First-principles data

According to r2SCAN meta-GGA, A15 IrTi3 (#223) has a volume of 15.6 Å^3/atom. Experiment gives it a volume of 15.71 Å³/atom (diffraction).
At the SevenNet-0 (machine-learned potential) level, Co5Cu (#187) ((0001) in-plane biaxial strain of -3%) shows a volume of 10.6 Å^3/atom.
According to DFT (PBEsol), LiO13Ti8 (#148) (at a pressure of 2 GPa) has a density of electronic states g(E) within roughly 0.4 eV on either side of the Fermi level of 0.291 states/eV per atom.
According to DFT (PBEsol), Cr2MnO4 (#109) (remark: doubtful) has a directionally averaged hole effective mass (harmonic mean) of 3.579 m_0.
According to DFT (PBEsol), Cl3PY2 (#123) ((100) in-plane biaxial strain of -4.5%) has a unit-cell edge length c of 4.988 angstrom, a ρ of 3.650 g cm⁻³, an average distance from each atom to its closest neighbor of 2.532 angstrom, a shortest center-to-vertex distance in the Cl coordination polyhedron of 2.494 angstrom, a maximum distance from Cl to its first-shell neighbors of 2.754 angstrom and a strain component in the direction normal to (100) of 0.819 %.
At the PBE+D3(BJ) level, CdCu2O4Sn (#164) shows a magnetization M of 0.08 μB per atom.
At the PBE+D3(BJ) level, NaLiH2 (P4/mmm) (-1% biaxial strain in the (001) plane) shows a directionally averaged hole effective mass (harmonic mean) of 0.651 m_0, an energy difference ΔE with respect to the unstrained lattice of 0.574 meV atom⁻¹ and an average in-plane stress (σxx + σyy)/2 (tensile > 0) of -0.816 GPa.
At the PET-OMAD-S (machine-learned potential) level, HfZrN2 (C2/m) (remark: without LO-TO splitting) shows a maximum zone-center phonon frequency (no LO-TO splitting) of 558 cm⁻¹.